Simulation summary

| Formula | Space group | System | Functional | Remark | Calculated bandgap energy [eV] | lab value |
|---|---|---|---|---|---|---|
| PbZn2CdSe2Te2 | Cm | - | HSE | - | 1.57 | - |
| monoclinic ordered Mg₀.₂₅Zn₀.₇₅S | C2/m, monoclinic | on the lattice of MgCd3S4 | LDA | - | 0.87 | Mg0.25Zn0.75S (alloy, P63mc): band gap 3.95 eV (film, 300 K, optical transmission) |
| trigonal Cs₆OTe₂ | P3̄m1, trigonal | - | r²SCAN+D4 | - | 2.17 | - |
| L12 MnNi3 | Pm-3m | +0.8% biaxial strain in the (001) plane | LDA | - | 0.00 | unstrained MnNi3 (ordered fcc, Pm-3m): band gap 0 eV (metallic, no gap) |
| rhombohedral GeSbSe₃ | R3̄, rhombohedral | +1% uniaxial strain along [1-100] | HSE06+D3(BJ) | - | 0.35 | - |
| CdMg3ZnS2Te3 | Cm | -1.6% biaxial strain in the (001) plane | HSE | - | 2.10 | - |
| monoclinic Ni₂PtPdTe₈ | C2/m, monoclinic | - | r²SCAN+D3(BJ) | - | 0.00 | - |
| tetragonal GaNi₂Co | P4/mmm, tetragonal | - | TM | - | 0.00 | - |
| cubic double perovskite TaAlSr₂O₆ | - | - | r²SCAN | - | 4.18 | - |
| monoclinic InTl₂Sc₃Se₆ | C2/m, monoclinic | - | HISS | - | 0.95 | - |
| wurtzite CdSe | P6₃mc, hexagonal | +2% biaxial strain in the (10-10) plane | LDA+SOC | doubtful: the gap is so narrow that the bands may be crossed or inverted | 0.13 | unstrained CdSe (hexagonal, P63mc): band gap 1.74 eV |
| tetragonal NbMg₄O₅ | I4/m, tetragonal | - | HSE | - | 0.00 | - |
| cubic AgPt₇ | Fm3̄m, cubic | - | BLYP | - | 0.00 | - |
| trigonal Zn₂Cd₃MgO₆ | P3m1, trigonal | - | HSE | - | 1.40 | - |
| tetragonal Y₄SbS₃ | I4/mmm, tetragonal | - | HSE | - | 0.00 | - |
| monoclinic ordered Ta₀.₂₅Nb₀.₇₅N | Cm, monoclinic | - | HSE | - | 0.84 | - |